When the copper–silicon anti-site defect pair in copper metasilicate [Pmma] (charge: 0) is calculated with r²SCAN+rVV10, the swap energy ΔE_swap for two nearby atoms is 3.24 eV.

We ran r²SCAN on a (110)-oriented surface of Mg2V4O9 (magnesium vanadium oxide) [C2/c] (half a plane of Mg2O3 termination above V2O3) and found that its azimuthally averaged tensile surface stress is -0.4 N/m.

When Hf on Si's site next to a vacancy of Si in β-Si3N4 [P63/m] is calculated with PBE0 (remark: Hf_Si–v_Si(-4) may not be converged; Hf_Si–v_Si can rearrange into a lower defect; v_Si(-4) may not be converged; v_Si can rearrange into a lower defect), the complex binding energy (Hf_Si (q = 0) + V_Si (q = -4) → (Hf_Si-V_Si) (q = -4), positive = bound) is 2.35 eV.

When Cl and O on each other's sites in Dy(SeO3)Cl [Pnma] (charge: 0) is calculated with r²SCAN, the swap energy ΔE_swap for two nearby atoms is 2.88 eV.

When vacancy-mediated S self-diffusion in InSbS3 [Pnma] (ion charge: -2, path: the easiest that leads in all three directions) is calculated with r²SCAN+rVV10 on a learned potential's paths, the energy barrier for 3D migration is 1.08 eV.

When a randomly substituted solid solution of ZrHfSi [I4/mcm] is calculated with r²SCAN, the enthalpy of mixing is 3.2 meV per atom, the regular solution parameter Ω is 0.019 eV per shared site, the calculated density is 8.69 g cm⁻³ and the excess volume over the linear Vegard interpolation between end members is 0.0 %.

When a (11-20)-oriented surface of MgPdO3 (magnesium palladium oxide) [R3c] (O termination above 2 O, from the bulk band edges) is calculated with HSE, the CBM depth below vacuum is 6.13 eV.

We ran r²SCAN+rVV10 with HSE06 band edges on a F substitutional on S (FS) in CdZn4Te4S [Imm2] (growth conditions most conducive to defect formation) and found that its formation energy (EF = Eg/2) is 1.29 eV.

When a neutral Au vacancy (VAu) in half-Heusler ScAuSn (at the Au-rich extreme) is calculated with r²SCAN, the energy of formation is 2.06 eV.

When a (111)-oriented surface of LiAuS (lithium gold sulfide) [Fddd] (half a plane of Au termination above Li, from the bulk band edges) is calculated with r²SCAN, the CBM depth below vacuum is 3.36 eV.

We ran r²SCAN on As on Si's site next to interstitial H in zinc-blende SiGe [F-43m] (an ordered alloy) (remark: As_Si–H_i can rearrange into a lower defect) and found that its complex binding energy (As_Si (q = +1) + H_i (q = +1) → (As_Si-H_i) (q = +2), positive = bound) is -0.35 eV.

When an O self-interstitial (O_i) in lanthanum oxysulfate [C2/c] is calculated with r²SCAN with HSE06 band edges, the zero-phonon line (ZPL) for electron capture at q = -1 is 3.46 eV, the Franck-Condon shift dFC for capture of an electron by a center of charge -1 is 1.68 eV, the average phonon energy ⟨ħω⟩ for electron trapping at a defect of charge -1 is 64 meV, the lower bound on the Huang–Rhys factor S for electron capture in charge state -1 is 26.3, the classical ΔEb for nonradiative electron capture at charge -1 is 0.47 eV and the emission maximum assuming radiative electron capture by a center of charge -1 is 1.77 eV.

We ran r²SCAN+rVV10 on ZnN2H4Te [P2_1] and found that its exfoliation energy per unit area is 25.3 meV Å⁻², its E_exf is 45 meV per atom, its ionization potential of the 2D sheet is 3.04 eV and its E_vac − E_CBM (monolayer) is 0.61 eV.

When a (20-1)-oriented surface of Cr2VS4 (chromium vanadium sulfide) [C2/m] (S termination above Cr) is calculated with r²SCAN, the surface relaxation Δz of the outer S atoms (relative to the slab center, outward positive) is 0.01 Å.

When Mg on Er's site in Er2Ge2O7 [P41212] is calculated with DD-RSH-CAM (remark: 4f levels left out), the (+1/0) defect level above the top of the valence band is 2.22 eV, the donor ionization energy (+1/0) is 5.33 eV, the acceptor ionization energy (0/-1) is 2.68 eV and the (0/-1) defect level below the bottom of the conduction band is 4.87 eV.

We ran r²SCAN with HSE06 band edges on a Ge substitutional on B (GeB) in strontium metaborate [Pbcn] (growth conditions most conducive to defect formation) (remark: further charges may be stable) and found that its formation energy in the +1 charge state with the Fermi level at the valence band maximum is -1.14 eV, its formation energy in the 0 charge state with the Fermi level at the valence band maximum is 2.09 eV and its formation energy in the -1 charge state with the Fermi level at the valence band maximum is 5.28 eV.

When a P self-interstitial (P_i) in ordered Ga0.875Al0.125P [F-43m] is calculated with r²SCAN with HSE06 band edges, the emission linewidth at 300 K for hole capture by the -1 charge state is 0.27 eV.

When tetragonal perovskite strontium stannate is calculated with r²SCAN, the volume per atom is 13.2 A^3/atom. Experiment gives SrSnO3 (Pnma) a volume of 13.13 Å³/atom (diffraction).

When a S vacancy (VS) in lapieite (CuNiSbS3) (4a site at x = 0.21, y = 0.13, z = 0.91, growth conditions giving the lowest defect formation energy) is calculated with r²SCAN with HSE06 band edges (remark: further charges may be stable), the formation energy (EF = Eg/2) is 1.38 eV.

When an Al vacancy (VAl) in AgCuAl2Te4 (silver copper aluminum telluride) [I-42m] (growth conditions most conducive to defect formation) is calculated with r²SCAN+rVV10 with HSE06 band edges (remark: further charges may be stable), the formation energy (EF = Eg/2) is 0.86 eV.

We ran r²SCAN on aluminum dissolved at low concentration in Re3As7 (rhenium arsenide) [Im-3m] (remark: it replaces As) and found that its enthalpy of solution at saturation is -0.61 eV and its volume change of the host lattice is -3.7 Å³ per solute atom.

When a Li interstitial defect neighboring a Cu substitutional on Zn (Li_i–Cu_Zn) in zinc oxide is calculated with PBE0, the complex binding energy (Cu_Zn (q = 0) + Li_i (q = +1) → (Cu_Zn-Li_i) (q = +1), positive = bound) is 0.16 eV.

When gallium dissolved at low concentration in zirconium silicon selenide [P4/nmm] is calculated with r²SCAN (remark: it replaces Si), the enthalpy of solution at saturation is 0.03 eV and the volume change of the host lattice is 2.2 Å³ per solute atom.

We ran r²SCAN on a (10-17)-oriented surface of ordered Mg0.5Zn0.5O [R-3m] (half a plane of Zn termination above O, from the bulk band edges) and found that its ionisation energy is 5.35 eV.

When U vacancy in Li4UO5 [I4/m] is calculated with r²SCAN with HSE06 band edges, the (-1/-2) defect level above the top of the valence band is 2.40 eV, the (-1/-2) defect level below the bottom of the conduction band is 1.63 eV, the (-2/-3) defect level above the top of the valence band is 2.69 eV, the (-2/-3) defect level below the bottom of the conduction band is 1.35 eV, the (-3/-4) defect level above the top of the valence band is 3.18 eV and the (-3/-4) defect level below the bottom of the conduction band is 0.85 eV.

When a Si substitutional on B (SiB) in Al2Sn(BO3)2F2 [I4_1/amd] is calculated with HSE, the (+1/0) defect level above the top of the valence band is 2.51 eV, the donor ionization energy (+1/0) is 2.82 eV, the acceptor ionization energy (0/-1) is 3.11 eV and the (0/-1) defect level below the bottom of the conduction band is 2.22 eV.

We ran r²SCAN with HSE06 band edges on a F substitutional on O (FO) in laurionite-type lead hydroxyiodide (in equilibrium with the host's decomposition products) and found that its formation energy in the +3 charge state with the Fermi level at the valence band maximum is 0.27 eV, its formation energy in the +1 charge state with the Fermi level at the valence band maximum is -0.18 eV and its formation energy in the -1 charge state with the Fermi level at the valence band maximum is 4.51 eV.

When C on Sb's site in Ga7AlSb8 [F-43m] (site 16e at 0.37 0.37 0.37) is calculated with r²SCAN+rVV10 with HSE06 band edges, the acceptor ionization energy (0/-1) is 0.02 eV and the (0/-1) defect level below the bottom of the conduction band is 0.91 eV.

We ran r²SCAN on the (210) surface of cubic LaAlO3 [Pm-3m] (ending in half a plane of LaO over AlO2, from the bulk band edges) and found that its CBM depth below vacuum is 1.52 eV.

When a (10-10)-oriented surface of Y-Mg-Al compound YMgAl [P-62m] (Mg termination above YMgAl) is calculated with r²SCAN, the electron work function is 3.49 eV.

We ran r²SCAN with HSE06 band edges on a Rb vacancy (VRb) in CsRb2CdH5 (cesium rubidium cadmium hydride) [I4/mcm] (in equilibrium with the host's decomposition products) (remark: further charges may be stable) and found that its formation energy in the 0 charge state with the Fermi level at the valence band maximum is 2.48 eV and its formation energy in the -1 charge state with the Fermi level at the valence band maximum is 3.34 eV.

When a Ca vacancy (VCa) in CaLaAgTe3 (calcium lanthanum silver telluride) [P2_1/m] (growth conditions most conducive to defect formation) is calculated with r²SCAN+rVV10 with HSE06 band edges, the formation energy (EF = Eg/2) is 1.18 eV.